monoclinic ZnCdSn$_2$P$_2$As$_2$ in C2, No. 5, under uniaxial strain of +3% in the [001] direction | r2SCAN0 | theoretical smallest direct gap 1.571 eV
monoclinic W$_2$TiMoSi$_4$ in Pm, No. 6 | DFT (PBEsol) | ρ(300 K) 68 μΩ·cm
clinobisvanite (VBiO$_4$) | hybrid DFT (HSE06) | V/N 13 Å3/atom [experiment: volume 12.93 Å³/atom (4 K, diffraction)]
Pd8Te in I4/mmm, -1% uniaxial strain along [001] | hybrid DFT (HSE06) | electronic density of states near the Fermi level (within about 0.2 eV) 0.617 states/eV per atom | E$_{strained}$ − E$_{unstrained}$ 0.390 meV/atom | σ (uniaxial, tension positive) -0.690 GPa